Calculated properties

- antipolar orthorhombic hafnium oxide, under biaxial strain of +0.8% in the (001) plane: HSE06@PBE theoretical energy band gap 5.9 eV; vs experiment: unstrained HfO2 (monoclinic, P21/c): band gap = 5.7 eV
- rhodium: PW91 electronic DOS in a window of about ±0.2 eV centered on the Fermi energy 1.361 states/eV per atom, mean magnitude of the group velocity on the Fermi surface 5.895 10⁵ m/s
- h-boron nitride [P6₃/mmc], uniaxial strain ε = -0.8% along [0001]: GLLB-SC theoretical E_g^dir 6.326 eV; vs experiment: BN (hexagonal (layered), P63/mmc): smallest direct gap = 6.42 eV (film, 300 K, photocurrent excitation spectroscopy)
- rhombohedral CuBiF₄ [R-3m], at 7.5 GPa: PBE mean atomic volume 13 Å³/atom
- AlFeP₂S₆, free-standing 2D crystal: PBE maximum local spin moment 2.653 μB
- tetragonal strontium stannate [P4/mbm]: PBE heat of formation -2.2 eV per atom
- orthorhombic Al₂B₂N₃As [Pmm2]: PBE (remark: doubtful: it includes the strain energy of another functional's geometry) heat of formation 0.0 eV per atom
- rhombohedral Bi₂SSeTe [R3m]: PBE+D3(BJ) theoretical energy band gap 0.2 eV
- trigonal Au₄CuAgSn₆ [P3m1]: PBE electronic DOS in a window of about ±0.4 eV centered on the Fermi energy 0.339 states/eV per atom
- Fe5Co2 [Fmmm]: PBE electronic DOS in a window of about ±0.2 eV centered on the Fermi energy 0.829 states/eV per atom, spin polarization near E_F -13.57 %, maximum local spin moment 2.648 μB
- monoclinic Nb₂AsP [Cm], +1.6% axial strain along [100] at fixed cross-section: PBE theoretical energy band gap 0.0 eV
- tetragonal CdTeMoO₆ [P-42₁m], under biaxial strain of -1% in the (001) plane: PBE+D3(BJ) E(ε) − E(0) 1.555 meV per atom, average in-plane stress (tensile positive) -1.774 GPa